| compound | symmetry | case | functional | remark | calculated bandgap [eV] | measured |
|---|---|---|---|---|---|---|
| ordered LaAl0.25In0.75O | I4mm, tetragonal | - | N12 | - | 0.00 | - |
| Ta2NbRu | Fm-3m | (110) surface, 6.8 Å film | HISS+SOC | - | 0.00 | - |
| iridium palladium germanide (IrPdGe2) | Pmn2_1, orthorhombic | (010) slab, thickness t = 11.1 Å | HSE06 hybrid DFT | - | 0.00 | - |
| (110) intermetallic TiTaNiAu surface | P4mm, tetragonal | thickness t = 9.0 Å | HSE06 hybrid DFT | - | 0.00 | - |
| Zn6S5Se | C222, orthorhombic | - | HISS | - | 3.68 | - |
| InGa2Sb3 | Cmc21 | - | HSE06 hybrid DFT | - | 0.45 | - |
| magnesium platinum gallium germanide (Mg4Pt2GaGe) | - | thin (11-20)-oriented layer, ≈11-Å-thick layer with the outermost Mg substituted by Ag, indices in the ordered crystal's lattice basis | HISS | - | 0.00 | - |
| Li4Tl2Al2Se5S3 | P1 | - | r2SCAN meta-GGA | - | 2.03 | - |
| lithium calcium iodide (Li2CaI4) | C2/m, monoclinic | (010) slab, thickness t = 11.4 Å | DFT-LDA | - | 3.03 | - |
| Sr3Zn2Sn4 | C2/m | (010) surface, 9.3 Å film | HISS | - | 0.00 | - |
| ordered Zr0.75Ti0.25PtPd2 | I4/mmm, tetragonal | - | DFT (PBEsol) | - | 0.00 | - |
| HfSe2I2 | P-1 | - | vdW-DF | - | 1.36 | - |
| cadmium iodide (CdI2) | P-3m1, trigonal | - | HSE06+D3 | - | 3.27 | CdI2 (phase not stated): band gap 3.48 eV |
| silver zinc gallium telluride (AgZnGaTe3) | P1, triclinic | - | DD-RSH-CAM | - | 1.09 | - |
| AmCl3 | P63/m | (0001) surface, 6.2 Å film | PBEsol+U | doubtful | 0.00 | - |
| TaNbN2 | P-62m | (10-10) surface, 14.6 Å film | HSE12 | - | 0.00 | - |
| strontium gold silicide (SrAu3Si2) | C2/m, monoclinic | - | rev-vdW-DF2 | - | 0.00 | - |
| potassium gold telluride (KAuTe2) | P4/mbm, tetragonal | (100) slab, thickness t = 8.0 Å | HSE06 hybrid DFT | - | 1.67 | - |
| ordered Mg0.4Cd0.6S0.6Se0.4 | R3m, rhombohedral | - | r²SCAN+D4 | - | 1.48 | - |
| barium hafnium selenide (BaHfSe3) | Cmcm, orthorhombic | (110) slab, thickness t = 10.0 Å | optB88-vdW | - | 1.46 | - |
| (101) Rb2VCl4Br2 surface | I4/mmm, tetragonal | thickness t = 11.5 Å | HSE06 hybrid DFT | - | 2.07 | - |
| Ti2Pd2In | P4/mbm | (100) surface, 7.4 Å film | HSE06 hybrid DFT | - | 0.00 | - |
| (10-10) intermetallic Hf2Ni4ZnAl surface | P-3m1, trigonal | thickness t = 3.5 Å | HSE06 hybrid DFT | - | 0.00 | - |
| tantalum vanadium boride (TaVB4) | P6/mmm, hexagonal | - | HSE12s | - | 0.00 | - |
| (110) intermetallic V3W surface | Fm-3m, cubic | thickness t = 10.6 Å | HSE06 hybrid DFT | - | 0.00 | - |
| vanadium selenide (VSe2) | P-6m2, hexagonal | two-dimensional (2D) nanosheet, 1 monolayer | r²SCAN+SOC | - | 0.62 | - |
| yttrium scandium indium nitride (YScInN3) | P4/nmm, tetragonal | (100) slab, thickness t = 9.9 Å | DFT (PBEsol) | - | 0.42 | - |
| magnesium fluoride (MgF2) | - | thin (110)-oriented layer, t ≈ 10 Å, outermost F atoms replaced with H | HISS | - | 5.54 | - |
| magnesium nickel silicide (Mg2NiSi) | P6_3/mmc, hexagonal | (10-10) slab, thickness t = 3.5 Å | HSE06 hybrid DFT | - | 0.00 | - |
| TiNbMo2N4 | P-6m2 | (11-20) surface, 7.1 Å film | BEEF-vdW | - | 0.00 | - |
| (111) intermetallic Mn3Pt surface | Pm-3m, cubic | thickness t = 8.3 Å | mBEEF | - | 0.00 | bulk Mn3Pt (cubic L1_2, Pm-3m): band gap 0 eV (metallic, no gap) |
| (010) Cd3S2Se surface | Fdd2, orthorhombic | thickness t = 6.3 Å | HSE06 hybrid DFT | - | 2.61 | - |